Computed values

compound  symmetry  case  functional  remark  result  expt.
HgMg₄O₅  #71  -  LDA  -  shear modulus (Hill average) 78.91 GPa; Young's modulus (Hill average) 204.0 GPa; Poisson's ratio (Hill average) 0.293; longitudinal speed of sound in a polycrystal 6.611 km/s; transverse speed of sound in a polycrystal 3.579 km/s  -
Ti₂ZnCdO₆  #146  -0.5% biaxial strain in the (0001) plane  PBEsol  -  energy relative to the unstrained cell 0.759 meV/atom; mean in-plane stress, positive in tension -1.902 GPa  -
cadmium pyroborate  #2  +0.5% biaxial strain in the (010) plane  PBE  -  lattice constant a 3.542 Å; lattice constant b 6.435 Å; lattice constant c 10.12 Å; density 4.893 g/cm³; mean distance to the nearest neighbour 1.568 Å; shortest distance from Cd to its first shell of neighbours 2.232 Å  Cd2B2O5 (P-1): a = 3.449, b = 6.36, c = 9.95 Å (X-ray structure determination, on the paper's own axes)
MgGeO₂  #99  -  rev-vdW-DF2  -  density 3.495 g/cm³; mean distance to the nearest neighbour 2.037 Å; lattice constant a 3.871 Å; lattice constant c 12.27 Å; mean distance from the Ge site to its 4 nearest neighbours 2.148 Å  -
scandium aluminate  #155  +2% biaxial strain in the (0001) plane, other dimensions held  PBE  -  mean distance to the nearest neighbour 2.001 Å; shortest distance from O to its first shell of neighbours 1.959 Å; longest distance from O to its first shell of neighbours 2.059 Å  -
Ir₂Ag₃LiO₆  #12  -2% uniaxial strain along [010]  PBEsol  -  calculated band gap 0.00 eV  -
VTaSe₅  #107  -  PBE  -  volume 37.6 Å³ per atom  -
Ni₆PtIrSi₈  #6  -1.2% biaxial strain in the (001) plane  PBEsol  -  density of states within about 0.4 eV of the Fermi level 0.283 states/eV per atom; energy relative to the unstrained cell 3.715 meV/atom; mean in-plane stress, positive in tension -3.887 GPa  -
tungsten disulphide  #205  -  r2SCAN  -  calculated band gap 0.00 eV  WS2 (2H, P63/mmc): band gap = 1.3 eV (indirect)
B1 indium(III) nitride  -  +1.5% biaxial strain in the (001) plane, other dimensions held  GFN1-xTB (tight binding)  -  lowest optical phonon at the zone centre (negative if imaginary) 227.2 cm⁻¹  -
GaCo₃Mn₃Ge  #99  -1% uniaxial strain along [001]  PBEsol  -  mean transverse strain 0.431 %  -
rocksalt lutetium monosulfide  -  -  revPBE  doubtful: it includes the strain energy of another functional's geometry  formation energy -1.67 eV per atom  formation enthalpy = -416.6 kJ/mol, or -2.159 eV/atom (powder, 298 K, Knudsen effusion mass spectrometry with Gibbs-Duhem integration)
Ge₅STe₄  #8  +2.4% biaxial strain in the (001) plane, other dimensions held  PET-OMAD-S (machine-learned potential)  -  energy relative to the unstrained cell 7.389 meV/atom; mean in-plane stress, positive in tension 1.881 GPa  -
MoWS₂Te₂  -  free-standing 2D crystal, +1.2% biaxial strain in its plane  HSE06@PBE  -  electron affinity 3.68 eV  -
CrBaSb₂  #139  -  PBE  not the ground state  density 5.756 g/cm³; mean distance to the nearest neighbour 3.079 Å; lattice constant a 4.547 Å; lattice constant c 24.16 Å; mean distance from the Cr site to its 4 nearest neighbours 2.762 Å  -
zirconium diselenide  #164  -4.5% uniaxial strain along [11-20], other dimensions held  PBE+D3(BJ)  without LO-TO splitting  highest zone-center phonon 262 cm⁻¹  -
cubic tin(II) telluride  -  -  PBE  -  elastic constant C11 119.0 GPa  C11 = 112.5 GPa (298 K)
inverse Heusler NiFe₂Si  -  at 20 GPa  MS2  -  calculated band gap 0.00 eV  -
Ru2NiAl3  Pmmm  +1.5% uniaxial strain along [100]  PBE  -  lattice constant a 3.079 Å; lattice constant b 4.131 Å; lattice constant c 12.44 Å; density 7.176 g/cm³; mean distance to the nearest neighbour 2.546 Å; shortest distance from Ru to its first shell of neighbours 2.508 Å  -
GaScN₂O₈  #81  -  PBEsol  -  electron effective mass 2.54 electron masses  -
WTa₂Hf₃N₆  #174  +3.6% uniaxial strain along [1-100]  MACE-MPA-0 (machine-learned potential)  -  volume 11.8 Å³ per atom  -
AlHf₃C₂ MAX phase  #194  -  r2SCAN  -  volume 15.2 Å³ per atom  -
SrBaF₄  #123  -  HSE06  -  calculated smallest direct gap 8.594 eV  -
MoWO₆  #25  +1.2% biaxial strain in the (001) plane  PBE  -  lattice constant a 3.836 Å; lattice constant b 7.625 Å; lattice constant c 3.992 Å; density 5.344 g/cm³; mean distance to the nearest neighbour 1.837 Å; shortest distance from W to its first shell of neighbours 1.773 Å  -